DFT results

| Crystal | Space group | Functional | Volume per atom [Å3/atom] | observed |
|---|---|---|---|---|
| Sr5Fe2O9 | No. 139 | r2SCAN meta-GGA | 13.6 | - |
| CsRb2P | No. 194 | r2SCAN+rVV10 | 41.6 | - |
| MgZnTe2 | No. 122 | HSEsol | 30.4 | - |
| Bi2MgTiO6 | No. 146 | r2SCAN meta-GGA | 12.6 | - |
| KNi2CrF8 | C2/m | r2SCAN+U+rVV10 | 14.7 | - |
| Mn2Ag | I4/mmm | r2SCAN meta-GGA | 15.7 | - |
| chalcopyrite BeGeAs2 | - | r2SCAN+rVV10 | 19.6 | - |
| CsAgSiAs2 | No. 66 | r2SCAN meta-GGA | 29.6 | - |
| CuMn3Cr4O12 | Imm2 | r2SCAN meta-GGA | 9.8 | - |
| RhPd4Zn5 | No. 123 | r2SCAN meta-GGA | 13.8 | - |
| Li3YSc2Si3 | No. 38 | DFT (PBE) | 18.0 | - |
| LiBaI3 | No. 167 | r2SCAN+rVV10 | 36.2 | - |
| POI3 | No. 12 | rev-vdW-DF2 | 34.8 | - |
| K5V12O6F17 | No. 123 | r2SCAN+U | 13.1 | - |
| Fe4Co3Ni | No. 166 | r2SCAN meta-GGA | 11.3 | - |
| Ruddlesden-Popper Sr3Mo2O7 | I4/mmm | DFT (PBE) | 13.7 | - |
| CsMg2F5 | No. 109 | DFT (PBE) | 17.9 | - |
| Na3Ni2(SO4)2F3 | Fmm2 | r2SCAN meta-GGA | 12.0 | - |
| U4CPO2 | C2/m | r2SCAN meta-GGA | 16.7 | - |
| MnTcO3 | P-1 | r2SCAN+U+rVV10 | 11.1 | - |
| ZnCN2 | No. 122 | r2SCAN+D4 | 12.9 | volume 13.16 Å³/atom (293 K, diffraction) |
| MnS3 | R-3 | DFT (PBE) | 19.4 | - |
| Mg2Si | No. 140 | DFT (PBE) | 19.7 | Mg2Si (Fm-3m): volume 21.34 Å³/atom (diffraction) |
| Mn2IrPt2Al2 | No. 139 | r2SCAN meta-GGA | 14.4 | - |